Within HISS, the (10-10) face of Ti6N2O in No. 162 (4.5 Å slab) is found to have a computed bandgap of 0.00 eV.
The (001) face of TaW3Si8 (tantalum tungsten silicide) in No. 12 (11.9 Å slab) was studied in r²SCAN, where its computed bandgap equals 0.00 eV.
Within HSE, the (110) face of intermetallic Sc4ZrRh5 in No. 123 (6.8 Å slab) is found to have a computed bandgap of 0.00 eV.
HgZnCdSSe2 in P1 was studied in HSE, where its computed bandgap equals 1.23 eV.
Within HSE, intermetallic Y3Cu2Ag in No. 123 is found to have a computed bandgap of 0.00 eV.
The (110) face of LaYCrN4 (lanthanum yttrium chromium nitride) in No. 11 (7.6 Å slab) was studied in HSE, where its computed bandgap equals 2.38 eV.
A slab cut parallel to the (001) plane of intermetallic TiGa2 (thickness ≈ 12 Å, In substituted for the outermost Ga) was studied in HSE, where its computed bandgap equals 0.00 eV.
The (100) face of intermetallic Mg4In5Ga in No. 2 (10.2 Å slab) was studied in r²SCAN+D3(BJ)-ATM, where its computed bandgap equals 0.00 eV.
Within HSE, Ru2AlSi (ruthenium aluminum silicide) in No. 123 is found to have a computed bandgap of 0.00 eV.
Y2PdGa in P4/mmm was studied in HISS, where its computed bandgap equals 0.00 eV.
In the lab, bulk TiSr2O4 (Ruddlesden-Popper n=1 layered perovskite, tetragonal, I4/mmm) shows a band gap of 3.33 eV (powder, UV-Vis diffuse reflectance). The (100) face of Ruddlesden-Popper TiSr2O4 (3.9 Å slab) was studied in HISS, where its computed bandgap equals 4.63 eV.
Within GGA-PBEsol, a slab cut parallel to the (010) plane of MgPd3P (magnesium palladium phosphide) (ca. 8 Å thick, in the ordered crystal's own setting) is found to have a computed bandgap of 0.00 eV.